DFT results

When PtS3SeTi [P3m1, No. 156] (+1.6% biaxial strain in the (0001) plane) is calculated with DFT-LDA, the volume per atom is 18.6 Å³ per atom.
We ran r2SCAN meta-GGA on Cu3Ga4Ti [P4/mmm, No. 123] and found that its density of states within about 0.2 eV of the Fermi energy is 0.475 states/eV per atom.
When Ag2BiCl6Li [R3, No. 146] is calculated with r2SCAN+D4 (remark: without LO-TO splitting), the top zone-centre optical mode is 259 cm-1.
We ran HSE06 hybrid DFT on FeBi2 [Pnnm] (remark: doubtful: the cell isn't fully relaxed; without LO-TO splitting) and found that its top zone-centre optical mode is 200 cm-1.
As measured, LaMg3 (Fm-3m) has a volume of 26.16 Å³/atom (diffraction). When D03 LaMg3 is calculated with optB88-vdW, the volume per atom is 26.1 Å³ per atom.
When Ga2HgLaPd [F222, No. 22] is calculated with PET-OMat-S (machine-learned potential), the maximum zone-centre phonon frequency ω_max of the modelled cell is 222.2 cm-1.
We ran r2SCAN+SOC on CaIn5Pd [P4/mmm, No. 123] and found that its density of states within about 0.2 eV of the Fermi energy is 0.343 states/eV per atom.
We ran MACE-MPA-0 (machine-learned potential) on La2O3Y [P-3m1, No. 164] (+2.4% biaxial strain in the (0001) plane) and found that its volume per atom is 16.2 Å³ per atom.
When Al2SnTe [I-42d] is calculated with DFT-LDA, the lowest ω_opt(Γ) (< 0 if imaginary) is 59.20 cm-1.
When Co2FeGa3In [C2/m, No. 12] is calculated with SevenNet-l3i5 (machine-learned potential), the transverse acoustic velocity vT in polycrystalline form is 2.401 km/s and the Debye temperature derived from elastic moduli is 329.1 K.
When AlGaPSb [Pmc21, No. 26] is calculated with r2SCAN meta-GGA, the volume per atom is 24.5 Å³ per atom.
We ran optB88-vdW on AlLiMg2Se4 [I-4, No. 82] and found that its volume per atom is 25.2 Å³ per atom.
We ran PET-OMAD-S (machine-learned potential) on Cs2MgCdAs2 [P-4m2] and found that its volume per atom is 30.1 Å³ per atom.
When In7P6Sb [R3m, No. 160] (+1.5% shear strain between [1-100] and [11-20]) is calculated with PBE0+SOC, the theoretical energy band gap is 0.38 eV.
We ran DFT (PBEsol) on Hg4Se3Te [R3m] (+2.4% biaxial strain in the (11-20) plane) (remark: without LO-TO splitting) and found that its top zone-centre optical mode is 164 cm-1.
We ran r2SCAN+SOC on AlAsB3N3 [Amm2, No. 38] (at 1.5 GPa) and found that its density of states within about 0.2 eV of the Fermi energy is 0.094 states/eV per atom.
When SiTi6Zn [P-6m2, No. 187] is calculated with WC, the theoretical energy band gap is 0.00 eV.
When Pb2Sn2Se3Te [Pmmm] is calculated with r2SCANh, the volume per atom is 29.6 Å³ per atom.
When ilmenite-type CuO3V [R-3, No. 148] is calculated with HSE06 hybrid DFT, the theoretical energy band gap is 1.74 eV.
When InSSeTi [R3m, No. 160] is calculated with PBEsol+DMFT, the largest long-lived d-shell local moment in the paramagnetic state is 0.203 μB, the largest instantaneous d-shell magnetic moment is 1.528 μB and the mass enhancement factor is 1.167.
When Al2Co2GaSi [Imma, No. 74] is calculated with MACE-MPA-0 (machine-learned potential), the lowest ω_opt(Γ) (< 0 if imaginary) is 125.7 cm-1.
We ran r2SCAN meta-GGA on BrCsI2 [R-3m, No. 166] and found that its static dielectric constant κ is 9.2.
We ran r2SCAN meta-GGA on BaMnSbSn [Cmcm, No. 63] and found that its volume per atom is 30.2 Å³ per atom.
We ran DFT (PBEsol) on ordered MgTe0.25Se0.75 [P63mc, No. 186] and found that its B0 is 45 GPa.
When HfTa2W3 [P-3m1, No. 164] is calculated with r2SCAN+SOC, the theoretical energy band gap is 0.00 eV.
We ran HSE06+D3(BJ) on S2Se2VW [P-6m2, No. 187] and found that its net magnetic moment μ is 0.17 μ_B/atom.
We ran DFT (PBEsol) on CuNiSn4 [P4/mmm, No. 123] (+3.6% shear strain between [110] and [001]) and found that its lowest ω_opt(Γ) (< 0 if imaginary) is 59.93 cm-1.
We ran HISS on Ba4FeCoO6 [C2/m] and found that its net magnetic moment μ is 0.42 μ_B/atom.
When CuF2O2Sr2 [I4/mmm, No. 139] is calculated with PBEsol+DMFT, the largest long-lived d-shell local moment in the paramagnetic state is 0.222 μB, the largest instantaneous d-shell magnetic moment is 0.772 μB and the mass enhancement factor is 1.899.
We ran DFT (PBEsol) on ordered HgS0.8Te0.2 [R3m, No. 160] and found that its B0 is 54 GPa.
When Al2Rh2Y [Fmmm, No. 69] is calculated with DFT-LDA, the density of states within about 0.4 eV of the Fermi energy is 0.501 states/eV per atom.
We ran HSE06 hybrid DFT on NbSn2Te6 [C2/m, No. 12] and found that its density of states within about 0.2 eV of the Fermi energy is 0.416 states/eV per atom.